- chalcopyrite CuInTe2 (110) surface, 6.7 Å thick layer: DFT-r2SCAN theoretical band gap 0.71 eV [measured: bulk CuInTe2 (chalcopyrite, I-42d): band gap 0.98 eV]
- MoSeS [C2/m], sheet, 1 layer: r²SCAN+rVV10 theoretical band gap 1.69 eV [measured: MoSeS (P3m1): optical gap 1.78 eV (film, 1 layer, 0 K, photoluminescence of the neutral exciton)]
- cadmium zinc oxide (CdZn2O3) [C2]: DFT-PBE theoretical band gap 0.18 eV
- V2TaMoC4 [C2/m], (010) surface, 7.5 Å film: DFT-PBEsol theoretical band gap 0.00 eV